r²SCAN0 predicts that chalcopyrite AgGaS2 (space group I-42d) has an average volume per atom of 21.4 A^3/atom. When it is measured, the volume is 21.15 Å³/atom (diffraction).